DFT results

PbSn(PO4)2 [P21/c] by r²SCAN -> shear modulus of elasticity 41.9 GPa, Young's modulus E 103 GPa, Poisson's ratio σ 0.23, density 5.38 g cm⁻³, incompressibility K 58.4 GPa, elastic anisotropy index Aᵁ 0.84
Sc-Ag-Al compound Sc3AgAl2 [P4/mmm] by r²SCAN -> shear modulus of elasticity 37.2 GPa, Young's modulus E 97.0 GPa, Poisson's ratio σ 0.30, density 4.20 g cm⁻³, incompressibility K 82.4 GPa, elastic anisotropy index Aᵁ 6.4
MgGeIrO6 [P-31c] by r²SCAN -> shear modulus of elasticity 77.2 GPa, Young's modulus E 196 GPa, Poisson's ratio σ 0.27, density 6.70 g cm⁻³, incompressibility K 130 GPa, elastic anisotropy index Aᵁ 0.56
La-Pd-Ag-Al compound LaPdAgAl2 [P4/nmm] by r²SCAN -> shear modulus of elasticity 28.9 GPa, Young's modulus E 78.2 GPa, Poisson's ratio σ 0.35, density 6.56 g cm⁻³, incompressibility K 89.2 GPa, elastic anisotropy index Aᵁ 0.57
SrLa2Co3O9 (strontium lanthanum cobalt oxide) [C2/c] by r²SCAN+U -> shear modulus of elasticity 65.4 GPa, Young's modulus E 172 GPa, Poisson's ratio σ 0.32, density 6.48 g cm⁻³, incompressibility K 156 GPa, elastic anisotropy index Aᵁ 0.36
BaTiF6 [R-3m] by r²SCAN -> shear modulus of elasticity 26.9 GPa, Young's modulus E 69.9 GPa, Poisson's ratio σ 0.30, density 4.34 g cm⁻³, incompressibility K 58.7 GPa, elastic anisotropy index Aᵁ 0.65
Sr-Zn-Ga compound Sr8Zn2Ga [C2/m] by r²SCAN -> shear modulus of elasticity 9.3 GPa, Young's modulus E 23.6 GPa, Poisson's ratio σ 0.27, density 3.42 g cm⁻³, incompressibility K 17.1 GPa, elastic anisotropy index Aᵁ 0.55
Hf4TiZn5 [P4/mmm] by r²SCAN -> shear modulus of elasticity 54.9 GPa, Young's modulus E 143 GPa, Poisson's ratio σ 0.31, density 10.5 g cm⁻³, incompressibility K 123 GPa, elastic anisotropy index Aᵁ 2.3
FeGeS [P21/c] by r²SCAN -> shear modulus of elasticity 118 GPa, Young's modulus E 276 GPa, Poisson's ratio σ 0.17, density 6.35 g cm⁻³, incompressibility K 139 GPa, elastic anisotropy index Aᵁ 0.39
Nd2BiO2 (neodymium bismuth oxide) [I4/mmm] by r²SCAN -> shear modulus of elasticity 33.2 GPa, Young's modulus E 85.9 GPa, Poisson's ratio σ 0.29, density 7.83 g cm⁻³, incompressibility K 68.2 GPa, elastic anisotropy index Aᵁ 0.53
LaAlTeO6 [P-31c] by r²SCAN -> shear modulus of elasticity 66.0 GPa, Young's modulus E 173 GPa, Poisson's ratio σ 0.31, density 5.54 g cm⁻³, incompressibility K 148 GPa, elastic anisotropy index Aᵁ 1.0
FeSi-type OsSi [P213] by r²SCAN -> shear modulus of elasticity 88.1 GPa, Young's modulus E 234 GPa, Poisson's ratio σ 0.33, density 13.5 g cm⁻³, incompressibility K 224 GPa, elastic anisotropy index Aᵁ 3.9; vs experiment: density = 13.71 g/cm³ (FeSi type)
Na3Ca2TaO6 (sodium calcium tantalum oxide) [Fddd] by r²SCAN -> shear modulus of elasticity 60.1 GPa, Young's modulus E 148 GPa, Poisson's ratio σ 0.23, density 4.65 g cm⁻³, incompressibility K 92.8 GPa, elastic anisotropy index Aᵁ 0.26
Cu2NiSi (copper nickel silicide) [I-4m2] by r²SCAN -> shear modulus of elasticity 52.7 GPa, Young's modulus E 145 GPa, Poisson's ratio σ 0.37, density 7.98 g cm⁻³, incompressibility K 191 GPa, elastic anisotropy index Aᵁ 3.1
indium monosulfide (InS) [P63/mmc] by r²SCAN+rVV10 -> shear modulus of elasticity 17.2 GPa, Young's modulus E 43.4 GPa, Poisson's ratio σ 0.26, density 4.64 g cm⁻³, incompressibility K 25.9 GPa, elastic anisotropy index Aᵁ 1.5; vs experiment: InS (orthorhombic, Pnnm): density = 5.2 g/cm³ (298 K)
Hf2NiPtCu2Al2 [P-4m2] by r²SCAN -> shear modulus of elasticity 44.1 GPa, Young's modulus E 122 GPa, Poisson's ratio σ 0.38, density 11 g cm⁻³, incompressibility K 167 GPa, elastic anisotropy index Aᵁ 0.71
Sc-Hf-Zr compound ScHf5Zr2 [Fmm2] by r²SCAN -> shear modulus of elasticity 56.9 GPa, Young's modulus E 143 GPa, Poisson's ratio σ 0.26, density 10.2 g cm⁻³, incompressibility K 99.0 GPa, elastic anisotropy index Aᵁ 0.01
Ni2FeTaO6 [R3] by r²SCAN+U -> shear modulus of elasticity 83.6 GPa, Young's modulus E 220 GPa, Poisson's ratio σ 0.32, density 7.14 g cm⁻³, incompressibility K 199 GPa, elastic anisotropy index Aᵁ 0.04
Ba2Mg6Ge3 (barium magnesium germanide) [P-62m] by r²SCAN -> shear modulus of elasticity 31.2 GPa, Young's modulus E 74.8 GPa, Poisson's ratio σ 0.20, density 3.66 g cm⁻³, incompressibility K 41.5 GPa, elastic anisotropy index Aᵁ 0.05
Sc-Mg-Pd compound ScMg2Pd3 [P4/mmm] by r²SCAN -> shear modulus of elasticity 24.0 GPa, Young's modulus E 66.9 GPa, Poisson's ratio σ 0.40, density 6.93 g cm⁻³, incompressibility K 106 GPa, elastic anisotropy index Aᵁ 8.2
Cu5Ge (copper germanide) [C2/m] by r²SCAN -> shear modulus of elasticity 44.9 GPa, Young's modulus E 123 GPa, Poisson's ratio σ 0.36, density 8.98 g cm⁻³, incompressibility K 151 GPa, elastic anisotropy index Aᵁ 2.6
Bi2O2(C4O4) [C2/m] by r²SCAN+rVV10 -> shear modulus of elasticity 19.9 GPa, Young's modulus E 52.4 GPa, Poisson's ratio σ 0.32, density 5.74 g cm⁻³, incompressibility K 36.5 GPa, elastic anisotropy index Aᵁ 15
Nb4AlSnC2 (niobium aluminum tin carbide) [P-6m2] by r²SCAN -> shear modulus of elasticity 101 GPa, Young's modulus E 254 GPa, Poisson's ratio σ 0.26, density 7.39 g cm⁻³, incompressibility K 174 GPa, elastic anisotropy index Aᵁ 0.23
C9H10HoN3O9 [P-1] by r²SCAN+rVV10 -> shear modulus of elasticity 12.1 GPa, Young's modulus E 31.9 GPa, Poisson's ratio σ 0.32, density 2.51 g cm⁻³, incompressibility K 23.0 GPa, elastic anisotropy index Aᵁ 2.7
stannite Cu2ZnSiTe4 [I-42m] by r²SCAN+rVV10 -> shear modulus of elasticity 28.0 GPa, Young's modulus E 72.6 GPa, Poisson's ratio σ 0.30, density 5.80 g cm⁻³, incompressibility K 59.8 GPa, elastic anisotropy index Aᵁ 0.72; vs experiment: density = 5.77 g/cm³ (stannite, 300 K, X-ray)
Ag-Zn-Al compound Ag4Zn7Al [Cm] by r²SCAN -> shear modulus of elasticity 30.2 GPa, Young's modulus E 81.9 GPa, Poisson's ratio σ 0.36, density 8.13 g cm⁻³, incompressibility K 95.2 GPa, elastic anisotropy index Aᵁ 1.4
Tm4Rh7Ge6 (thulium rhodium germanide) [Im-3m] by r²SCAN -> shear modulus of elasticity 89.5 GPa, Young's modulus E 225 GPa, Poisson's ratio σ 0.26, density 10.7 g cm⁻³, incompressibility K 154 GPa, elastic anisotropy index Aᵁ 0.06
scandium trialuminide (ScAl3) [R-3m] by r²SCAN -> shear modulus of elasticity 68.5 GPa, Young's modulus E 164 GPa, Poisson's ratio σ 0.20, density 3.05 g cm⁻³, incompressibility K 90.9 GPa, elastic anisotropy index Aᵁ 0.15; vs experiment: ScAl3 (L12 ordered cubic, Pm-3m): bulk modulus = 91.5 GPa (298 K); ScAl3 (L1_2, Pm-3m): shear modulus = 68 GPa (298 K); ScAl3 (Pm-3m): Young's modulus = 164.2 GPa (polycrystal, ultrasonic pulse echo), Poisson's ratio = 0.201, density = 3.032 g/cm³ (X-ray density)
NaAuSe2 (sodium gold selenide) [P21/c] by r²SCAN -> shear modulus of elasticity 14.1 GPa, Young's modulus E 36.4 GPa, Poisson's ratio σ 0.29, density 6.46 g cm⁻³, incompressibility K 28.3 GPa, elastic anisotropy index Aᵁ 1.4
HfTi2B4 (hafnium titanium boride) [Immm] by r²SCAN -> shear modulus of elasticity 222 GPa, Young's modulus E 504 GPa, Poisson's ratio σ 0.14, density 7.30 g cm⁻³, incompressibility K 230 GPa, elastic anisotropy index Aᵁ 0.10
Cu-Ag compound Cu3Ag [C2/m] by r²SCAN -> shear modulus of elasticity 37.2 GPa, Young's modulus E 103 GPa, Poisson's ratio σ 0.38, density 9.57 g cm⁻³, incompressibility K 139 GPa, elastic anisotropy index Aᵁ 2.4
Ag-Zn-Ga compound Ag4ZnGa5 [C2/m] by r²SCAN -> shear modulus of elasticity 25.3 GPa, Young's modulus E 68.1 GPa, Poisson's ratio σ 0.34, density 7.95 g cm⁻³, incompressibility K 71.0 GPa, elastic anisotropy index Aᵁ 1.1